Simulation summary

DFT-PBE gives CoNiSi4 (P4/mmm) (uniaxial strain ∥ [001]: -1%) a volume of 13.0 Å³/atom.
DFT-HSE06 predicts that Fe4MgNiO8 (R3m) (remark: not the ground state) has a net magnetic moment of 1.57 μB/atom. As measured, Fe4MgNiO8 (alloy, Fd-3m) has a saturation moment per atom of 0.2132 μB (nanostructure, 5 K, SQUID saturation magnetization).
Stillinger-Weber (force field) gives ordered Cd0.625Zn0.375Te (Cm) (remark: without LO-TO splitting) a highest zone-center phonon frequency of 261 cm-1.
PET-OMat-S (machine-learned potential) predicts that Fe4HfSc (F-43m) has a volume of 14.1 Å³/atom.
DFT-PBE predicts that Ag3Cd (P6_3/mmc) has a density of states within about 0.2 eV of the Fermi level of 0.220 states/eV per atom.
DFT-PBEsol predicts that C (Fd-3m) (+1.2% biaxial strain parallel to (001)) has a volume of 5.7 Å³/atom. In the lab, unstrained C (Fd-3m) shows a volume of 5.67 Å³/atom (diffraction).
DFT-r2SCAN gives HfSe4Sn (P4/mmm) a lattice constant a of 4.633 Å, a lattice constant c of 6.902 Å, a density of 6.873 g/cm³, a mean distance to the nearest neighbour of 2.829 Å, a shortest distance from Sn to its first shell of neighbours of 2.984 Å and a longest distance from Sn to its first shell of neighbours of 2.984 Å.
DFT-PBEsol predicts that Zn3InScO6 (R3m) has a volume of 12.4 Å³/atom.
DFT (LDA) gives AsSb3 (Cm) (-1% biaxial strain parallel to (100)) a density of states within about 0.2 eV of the Fermi level of 0.177 states/eV per atom, a mean Fermi velocity of 5.152 10⁵ m/s, an energy relative to the unstrained cell of 2.657 meV/atom and a mean in-plane stress, positive in tension of -1.145 GPa.
HSEsol gives C2SiTi (P3m1) (P3m1 chemical order, 38% hetero-pairs) (remark: doubtful: it includes the strain energy of another functional's geometry) an energy relative to the P63mc order of -35.78 meV/atom.
SevenNet-0 (machine-learned potential) predicts that AsCaCdCl (P-6m2) (remark: doubtful: it includes the strain energy of another functional's geometry) has a formation energy of -1.13 eV/atom.
PW91 predicts that a 2D slab of Se4W3 has a work function of 4.50 eV.
DFT (LDA) predicts that BaCO3 (R32) has a density of 4.054 g/cm³, a mean distance to the nearest neighbour of 1.556 Å, a lattice constant a of 5.299 Å, a lattice constant c of 9.970 Å and a shortest distance from Ba to another atom of 2.639 Å. Experimentally, BaCO3 (witherite, Pnma) has a density of 4.308 g/cm³ (calculated from unit cell).
DFT-r2SCAN gives RbKCa2F6 (Fm-3m) (+2% uniaxial strain along [001]) an energy relative to the unstrained cell of 2.044 meV/atom and a uniaxial stress, positive in tension of 2.161 GPa.
SevenNet-0 (machine-learned potential) gives InNbO4 (Cmc2_1) a formation energy of -2.09 eV/atom.
DFT-PBE gives ordered Sc0.5Al0.5N (Pna2_1) (P = 9 GPa) (remark: doubtful) an enthalpy relative to the P4/mmm structure of -9.42 meV/atom.
DFT-r2SCAN gives In2AsSb (P3m1) (at 3 GPa) a lattice constant a of 4.387 Å, a lattice constant c of 7.242 Å, a density of 5.865 g/cm³, a mean distance to the nearest neighbour of 2.654 Å, a shortest distance from As to its first shell of neighbours of 2.610 Å and a longest distance from As to its first shell of neighbours of 2.654 Å.
DFT-PBE predicts that AlCu2GaSe4 (P-3m1) (remark: without LO-TO splitting) has a highest zone-center phonon frequency of 358 cm-1.
HSE06@PBE predicts that ordered In0.5Al1.5O3 (Cm) has a calculated smallest direct gap of 5.032 eV.
PET-OMAD-S (machine-learned potential) gives Al4PtZn (I422) (uniaxial strain ∥ [001]: +1.6%) a volume of 15.9 Å³/atom.
r2SCAN+rVV10 predicts that CrN3RuW (P3m1) has a calculated band gap of 0.00 eV.
MACE-MPA-0 (machine-learned potential) predicts that Fe2Ni (P-3m1) has an energy relative to the I4/mmm structure of 62.01 meV/atom.
HSE06@PBE predicts that CsCl-type CsBr (Pm-3m) has a calculated band gap of 5.53 eV. Experimentally, it has a band gap of 7.18 eV.
MACE-MPA-0 (machine-learned potential) predicts that PbSe3Zr (P4mm) (remark: without LO-TO splitting) has a highest zone-center phonon frequency of 292 cm-1.
SCAN gives Mg2O6TiZr (P4mm) (remark: doubtful) a hole mass (harmonic mean over directions) of 1.971 m_e.
DFT (LDA) gives ordered Sn0.75Si0.25 (R3m) (remark: doubtful) a density of states within about 0.2 eV of the Fermi level of 0.096 states/eV per atom.
r2SCAN+D3(BJ) predicts that CdZn2S2Te (Imm2) has a hole mass (harmonic mean over directions) of 0.552 m_e.
DFT-r2SCAN gives Mg5Zn2O7 (C2/m) (+3% uniaxial strain along [010]) a longest distance from O to its first shell of neighbours of 2.174 Å and a mean transverse strain of -0.776 %.
DFT-PBE gives Mg3SSe2 (Imm2) a bulk modulus of 49 GPa.
MACE-MPA-0 (machine-learned potential) predicts that NbO6Pb2Sn (P4/mmm) has a volume of 14.0 Å³/atom.
HSE06@PBE gives GaTe (R3m) a calculated smallest direct gap of 0.869 eV. In experiments on GaTe (P63/mmc), the smallest direct gap is 1.45 eV (film, optical transmission).
DFT-PBE gives CdHg2MgTe4 (Pmm2) (remark: doubtful: the gap is so narrow that the bands may be inverted) a mean electron effective mass of 0.03 m_e.